With DFT-PBEsol, we obtain for the Co-Cu-In compound CoCuIn2 (P-6m2) (at 12 GPa) a mean atomic volume of 14.8 Å³ per atom.

With PET-MAD-S 1.6 (machine-learned potential), we obtain for Ga3Al3N4P2 (Cm) (-3.6% biaxial strain in the (001) plane) a mean atomic volume of 12.9 Å³ per atom.

With PBE+D3(BJ), we obtain for VSe2 (P-3m1) (+2.25% biaxial strain in the (0001) plane) a mean atomic volume of 19.2 Å³ per atom.

Calculations on In2Si2O7 (Fd-3m) (at 6 GPa) with CHGNet 0.3.0 (machine-learned potential) yield a mean atomic volume of 9.6 Å³ per atom. In experiments on In2Si2O7 (C2/m) at ambient pressure, the volume is 11.89 Å³/atom (300 K, diffraction).